Calculated properties

Calculations on Al substituting for Ga in B2 CoGa (1/16 substitution) with GGA-PBE (remark: doubtful) yield an electronic density of states near the Fermi level (within about 0.4 eV) of 0.589 states/eV per atom and a spin polarization near the Fermi level of 4.56 %. With WC, we obtain for Nb12Al2GaSn [Fm-3] an electronic density of states near the Fermi level (within about 0.4 eV) of 1.250 states/eV per atom. With GGA-PBE, we obtain for Zn substituting for Ga in PtGa2 [I4/mmm] (25% Zn doping, -0.8% biaxial strain in the (001) plane) an electronic density of states near the Fermi level (within about 0.4 eV) of 0.376 states/eV per atom. Calculations on neutral interstitial S in TiMo3S8 [P-6m2] (36-site supercell) with LAK yield an electronic density of states near the Fermi level (within about 0.4 eV) of 0.136 states/eV per atom. With GGA-PBE, we obtain for P substituting for Te in a sheet of CuTe (12.5% P substitution) an electronic density of states near the Fermi level (within about 0.4 eV) of 0.412 states/eV per atom. As measured, HfN (Fm-3m) has a plasma energy of 8.01 eV (film, 295 K, Drude-Lorentz fit to published optical spectra). Calculations on HfN [Immm] with GGA-PBEsol yield an electronic density of states near the Fermi level (within about 0.4 eV) of 0.295 states/eV per atom, a ħω_p (directional average) of 9.384 eV and a (ρλ)_avg over directions of 6.439 10⁻¹⁶ Ω m². With GGA-PBEsol, we obtain for a neutral C monovacancy (next to 4 Hf and 2 Zr) in ordered Hf0.75Zr0.25C [Cmmm] (32-site supercell) an electronic density of states near the Fermi level (within about 0.4 eV) of 0.179 states/eV per atom. With r²SCAN, we obtain for a neutral Ni-on-Cu antisite defect in NiCu2 [I4/mmm] (27-site supercell) an electronic density of states near the Fermi level (within about 0.4 eV) of 0.741 states/eV per atom. Calculations on Ti2ZrN3 [I4/mmm] with DFT-LDA yield an electronic density of states near the Fermi level (within about 0.4 eV) of 0.394 states/eV per atom. With GGA-PBEsol, we obtain for In substituting for Sc in Sc2AgGeN4 [P-6m2] (1/8 substitution) (remark: doubtful) an electronic density of states near the Fermi level (within about 0.4 eV) of 0.221 states/eV per atom. With GGA-PBE, we obtain for ZrNi4As2 [P42/mnm] an electronic density of states near the Fermi level (within about 0.4 eV) of 0.728 states/eV per atom. Calculations on Ta4Co2N [Fd-3m] with vdW-DF-cx yield an electronic density of states near the Fermi level (within about 0.4 eV) of 0.983 states/eV per atom, a spin polarization near the Fermi level of -12.28 % and a maximum site-projected spin moment of 0.728 μB. Calculations on YCoGa5 [P4/mmm] with r²SCAN yield an electronic density of states near the Fermi level (within about 0.4 eV) of 0.292 states/eV per atom. With DFT-LDA, we obtain for PdPTe [Cm] an electronic density of states near the Fermi level (within about 0.4 eV) of 0.415 states/eV per atom. With GGA-PBE, we obtain for a neutral Pt monovacancy in FePt2Hg [P4/mmm] (32-site supercell) an electronic density of states near the Fermi level (within about 0.4 eV) of 0.642 states/eV per atom, a spin polarization near the Fermi level of -47.23 %, a M_tot per cell of 28.53 μB and a maximum site-projected spin moment of 3.150 μB. With r²SCAN, we obtain for a neutral Si monovacancy (site 3 of 7) in VW4Ge3Si7 [Cm] (30-site supercell) an electronic density of states near the Fermi level (within about 0.4 eV) of 0.368 states/eV per atom. Calculations on ordered Hf0.5Ti0.5GeSi [C2] with GGA-PBEsol yield an electronic density of states near the Fermi level (within about 0.4 eV) of 0.338 states/eV per atom. With PBE+D3, we obtain for a neutral Sn vacancy in BaCdSnH2 [P3m1] (40-atom cell) an electronic density of states near the Fermi level (within about 0.4 eV) of 0.101 states/eV per atom. Calculations on Si4GeC3 [P-43m] with SCAN (remark: doubtful) yield an electronic density of states near the Fermi level (within about 0.4 eV) of 0.094 states/eV per atom. With GGA-PBE, we obtain for a neutral Zr monovacancy in ZrPtSi2 [Pmc21] (32-site supercell) an electronic density of states near the Fermi level (within about 0.4 eV) of 0.444 states/eV per atom. Calculations on ordered PtGe0.5Si0.5 [Pmma] with DFT-LDA yield an electronic density of states near the Fermi level (within about 0.4 eV) of 0.188 states/eV per atom. Calculations on Ta substituting for Hf in HfNbO4 [P-4m2] (1/4 substitution) with GGA-PBEsol (remark: doubtful) yield an electronic density of states near the Fermi level (within about 0.4 eV) of 0.614 states/eV per atom. With r²SCAN+SOC, we obtain for B substituting for C (site 2 of 2) in Ta2NbC3 [C2/m] (1/15 substitution) an electronic density of states near the Fermi level (within about 0.4 eV) of 0.309 states/eV per atom. Calculations on Zr substituting for Hf in HfTi2N3 [I4/mmm] (1/5 substitution) with r²SCAN yield an electronic density of states near the Fermi level (within about 0.4 eV) of 0.382 states/eV per atom.